Simulation summary

As measured, Cu2ZnSiTe4 (I-42m) has a band gap of 1.47 eV (tetragonal). Within HSE06, stannite Cu2ZnSiTe4 in I-42m is found to have a computed minimum direct band gap of 1.15 eV.
Within HSE06, CaTe3O8 in C2/c is found to have a computed minimum direct band gap of 3.77 eV and a computed E$_g$^SOC of 3.65 eV.
In experiments on LiTaO3 (R3c), the smallest direct gap is 4.9 eV (298 K), the band gap is 4.7 eV and the density is 7.454 g/cm³ (R3c). Within HSE06, ferroelectric lithium tantalate is found to have a computed minimum direct band gap of 5.44 eV, a computed E$_g$^SOC of 5.30 eV, a ρ$_{calc}$ of 7.46 g/cc and an energy relative to competing phases of -38 meV atom⁻¹.
PbGaO(BO3) in Pnma was studied in HSE06, where its computed minimum direct band gap equals 4.45 eV and its computed E$_g$^SOC equals 4.16 eV.
In experiments on Ge2MgNa4Se6 (C2), the band gap is 2.53 eV (UV-vis-NIR diffuse reflectance). Within HSE06, Ge$_2$MgNa$_4$Se$_6$ in C2 is found to have a computed minimum direct band gap of 2.86 eV and a computed E$_g$^SOC of 2.78 eV.
Within HSE06, ordered Mg$_{0.25}$Cd$_{0.25}$Zn$_{0.5}$Te in I-42m is found to have a computed minimum direct band gap of 2.18 eV and a computed E$_g$^SOC of 1.88 eV.
Hg2WO4 in C2/c was studied in HSE06, where its computed minimum direct band gap equals 2.78 eV.
Ag2MgGeO4 in Pc was studied in HSE06, where its computed minimum direct band gap equals 2.32 eV and its computed E$_g$^SOC equals 2.12 eV.